Simulation summary

DFT (PBE) predicts that the (010) surface of Na2CuO2 [Immm] (9.1 Å film) has a work function of 3.13 eV.
DFT (PBEsol) gives the (010) surface of ThReB4 [Cmmm] (14.3 Å film) a work function of 3.19 eV.
DFT (LDA) predicts that a (1 0 0)-oriented surface of aluminum antimonide [#119] (13.7 Å slab) has a work function of 4.34 eV. In the lab, AlSb (zincblende, F-43m) shows a work function of 4.86 eV.
vdW-DF-C09 predicts that the (111) surface of L12 Ni3Fe [Pm-3m] (8.2 Å film) has a work function of 5.05 eV.
DFT (r2SCAN) predicts that a (11-20)-oriented surface of Ba2PtAuAs2 [#187] (8.9 Å slab) has a work function of 3.41 eV.
DFT (PBE) predicts that a (0 1 0)-oriented surface of FeNiB2 [#31] (10.4 Å slab) (remark: doubtful) has a work function of 4.44 eV.
DFT (PBEsol) gives the (001) surface of PdSi [P213] (9.8 Å film) a work function of 4.68 eV.
DFT (PBE) gives a (0 0 1)-oriented surface of WMo2Si6 [#21] (6.6 Å slab) a work function of 4.47 eV.
DFT (PBEsol) gives a (1 1 0)-oriented surface of lanthanum monoxide [#225] (3.6 Å slab) a work function of 3.17 eV.
DFT (PBE) gives a (1 0 0)-oriented surface of PtNiSi2 [#31] (3.5 Å slab) a work function of 4.90 eV.
DFT (LDA) gives a (11-20)-oriented surface of RhCo [#187] (7.9 Å slab) a work function of 4.45 eV.
rev-vdW-DF2 predicts that a 2D slab of TaWS2Te2 [#8] (1 monolayer) (remark: doubtful) has a work function of 5.72 eV.
vdW-DF-C09 gives a (0 1 0)-oriented surface of AgAl3 [#166] (4.3 Å slab) a work function of 4.25 eV.
DFT (PBE) predicts that a S dopant on a Se site (next to 1 Hf and 2 Ta) in a sheet of HfTaPtSe6 (on 1 of 18 sublattice sites) has a work function of 4.75 eV.
DFT (r2SCAN) predicts that a (10-11)-oriented surface of Au2In3Sn [#166] (4.0 Å slab) has a work function of 4.16 eV.
DFT (PBEsol) predicts that the (111) surface of Co [Fm-3m] (10.2 Å film) has a work function of 5.11 eV. When Co (fcc, Fm-3m) is measured, the work function is 5 eV.
DFT (PBE) predicts that a (0 0 1)-oriented surface of MnP-type nickel monosilicide [#62] (8.4 Å slab) has a work function of 4.51 eV. Measurements on NiSi (Pnma) find a work function of 4.82 eV.
DFT (r2SCAN) gives the (001) surface of CoS2 [Pa-3] (8.1 Å film) (remark: doubtful) a work function of 4.54 eV.
revPBE predicts that the (11-20) surface of B2NP [R3m] (10.2 Å film) (remark: doubtful) has a work function of 4.66 eV.
DFT (PBEsol) predicts that a (1 1 0)-oriented surface of FeCoO2 [#123] (8.5 Å slab) (remark: not the ground state) has a work function of 4.20 eV.
DFT (PBE) gives a (1 0 0)-oriented surface of LaCuSb2 [#129] (6.6 Å slab) a work function of 3.99 eV.
DFT (LDA) predicts that a (11-20)-oriented surface of NiAgIn3 [#156] (9.3 Å slab) has a work function of 4.51 eV.
BLYP gives the (110) surface of LiRh2As [Fm-3m] (6.2 Å film) a work function of 3.46 eV.
DFT (PBEsol) predicts that a (11-20)-oriented surface of RuMo [#166] (9.7 Å slab) has a work function of 4.00 eV.
DFT (LDA) gives a (0 0 1)-oriented surface of CoPdSi2 [#4] (13.8 Å slab) a work function of 4.98 eV.
r²SCAN+D3(BJ) predicts that a 2D slab of Hf2ZrNb2S10 [#8] (1 monolayer) has a work function of 5.81 eV.
DFT (PBE) predicts that a (0 0 1)-oriented surface of ScBN2 [#12] (9.8 Å slab) has a work function of 4.32 eV.
vdW-DF-C09 predicts that a 2D slab of niobium diselenide [#194] (N = 4 layers) has a work function of 5.76 eV. Experimentally, NbSe2 (P63/mmc) has a work function of 5.9 eV.
DFT (PBEsol) gives a (110) slab of germanium diselenide (about 7 Å thick, with oxygen in place of the outermost selenium) a work function of 4.86 eV.
DFT (LDA) predicts that a (0 1 0)-oriented surface of PdNiGe2 [#26] (11.9 Å slab) has a work function of 4.61 eV.
DFT (r2SCAN) predicts that the (100) surface of Hf3TiNb2N6 [C2/m] (20.0 Å film) has a work function of 2.44 eV.
rev-vdW-DF2 gives a 2D slab of 1T-titanium diselenide [#164] (1 monolayer) (remark: doubtful) a work function of 5.48 eV.